Formula & Symmetry & Method & Remark & Average volume per atom [Å^3/atom] & measured \\
\hline
AlV4S8 & F-43m & r²SCAN & - & 17.6 & - \\
tetragonal TeI₄ & I4₁/amd & DFT-LDA & - & 38.1 & - \\
beta-Mo₂N & - & LAK & - & 12.3 & volume = 11.76 Å³/atom (diffraction) \\
rock salt YbSe & Fm3̄m & AM05 & - & 23.6 & volume = 26.09 Å³/atom (diffraction) \\
hashemite (BaCrO₄) & - & AM05 & - & 15.4 & volume = 15.38 Å³/atom (diffraction) \\
cubic UN & - & PBE+D3 & - & 14.1 & volume = 14.62 Å³/atom (diffraction) \\
SiS2-type BeCl₂ & - & AM05 & it relaxed far from the starting structure & 50.5 & volume = 22.58 Å³/atom (diffraction) \\
monoclinic OsGe₂ & C2/m & optB86b-vdW & - & 15.8 & - \\
orthorhombic Pb₃Bi₂S₆ & Cmcm & r2SCAN+rVV10 & - & 25.8 & volume = 25.89 Å³/atom (diffraction) \\
orthorhombic CaZrO3 & Pnma & vdW-DF3-opt2 & - & 12.8 & volume = 12.87 Å³/atom (diffraction) \\
columbite CaNb₂O₆ & - & GGA-PBEsol & - & 12.4 & volume = 12.41 Å³/atom (diffraction) \\
orthorhombic LaAl & Cmcm & r2SCAN+rVV10 & - & 26.2 & - \\
orthorhombic SrMgSnSe₄ & Fdd2 & RPBE & - & 31.5 & volume = 28.47 Å³/atom (293 K, diffraction) \\
zinc blende AlN & - & LAK & - & 10.5 & AlN (P63mc): volume = 10.43 Å³/atom (diffraction) \\
inverse spinel MgFe₂O₄ & Imma & B3LYP & - & 10.7 & MgFe2O4 (P4122): volume = 9.98 Å³/atom (diffraction) \\
orthorhombic NaIn(TeO₃)₂ & Pbca & PBE+D3 & - & 15.1 & volume = 14.96 Å³/atom (298 K, diffraction) \\